CoNiPd14 in Amm2 by r²SCAN → volume per atom 14.6 Å3/atom
LaSnSe in P4/nmm by r2SCAN+rVV10 → volume per atom 28.2 Å3/atom
In(NH3)3Cl3 in P-1 by r2SCAN+rVV10 → volume per atom 11.6 Å3/atom; vs experiment: volume 12.14 Å³/atom (293 K, diffraction)
CrPd15Cu4 in P4/mmm by r²SCAN → volume per atom 14.2 Å3/atom
Cm5O4(SeO3)2Br3 in C2/m by r²SCAN → volume per atom 18.0 Å3/atom
K3Ce2YSe6 in C2/m by r2SCAN+rVV10 → volume per atom 30.3 Å3/atom
C12H8N2O4Pd in P21/c by r2SCAN+rVV10 → volume per atom 9.7 Å3/atom
AgCuSe in Cmcm by r²SCAN → volume per atom 20.0 Å3/atom; vs experiment: AgCuSe (Pmmn): volume 17.57 Å³/atom (diffraction)
TaVRuGa in F-43m by r²SCAN → volume per atom 14.9 Å3/atom
Hf6Co5Ir in Immm by r²SCAN → volume per atom 16.2 Å3/atom
TlErSe2 in R-3m by r2SCAN+rVV10 → volume per atom 27.9 Å3/atom
SiSe2 in I4/mcm by r2SCAN+rVV10 → volume per atom 30.1 Å3/atom; vs experiment: SiSe2 (Ibam): volume 28.25 Å³/atom (diffraction)
ZnScCrO4 in Imma by r2SCAN+U → volume per atom 11.1 Å3/atom
Rb2PaI2Cl4 in I4/mmm by r2SCAN+rVV10 → volume per atom 36.2 Å3/atom
Sr3Au3Ga8 in C2/m by r²SCAN → volume per atom 20.8 Å3/atom
RbMgSbS3 in P21/m by r2SCAN+rVV10 → volume per atom 29.3 Å3/atom
Li4PmTb3Te8 in R-3m by r2SCAN+rVV10 → volume per atom 28.8 Å3/atom
MnRh2IrO8 in Cmmm by r2SCAN+U → volume per atom 10.2 Å3/atom
LaCr2P2 in I4/mmm by r²SCAN → volume per atom 18.1 Å3/atom
Au4ZnIn in Imma by r²SCAN → volume per atom 18.1 Å3/atom
Ba4Cu in I4/m by r²SCAN → volume per atom 49.4 Å3/atom
C15H21NO3 in P21 by r2SCAN+rVV10 → volume per atom 8.0 Å3/atom
KBe2AlF8 in R-3m by r²SCAN → volume per atom 13.7 Å3/atom
LuCrPoO6 in P-31c by r²SCAN → volume per atom 12.5 Å3/atom
MgFeRh2 in Fm-3m by r²SCAN → volume per atom 13.9 Å3/atom
Y4AuN3 in P63/mmc by r²SCAN → volume per atom 17.0 Å3/atom
PbGaPuO5 in C2/c by r2SCAN+U → volume per atom 15.3 Å3/atom
Fe5Si3 in Cmmm by r²SCAN → volume per atom 10.4 Å3/atom; vs experiment: Fe5Si3 (P63/mcm): volume 11.58 Å³/atom (diffraction)
Ba3UZr2O9 in P-3m1 by r2SCAN+U → volume per atom 15.8 Å3/atom
Ti2NiPtAl2 in P-6m2 by r²SCAN → volume per atom 14.7 Å3/atom
ScMgRh4Al2 in P4/mmm by r²SCAN → volume per atom 14.3 Å3/atom
LaY2Cu4Ge4 in Immm by r²SCAN → volume per atom 18.3 Å3/atom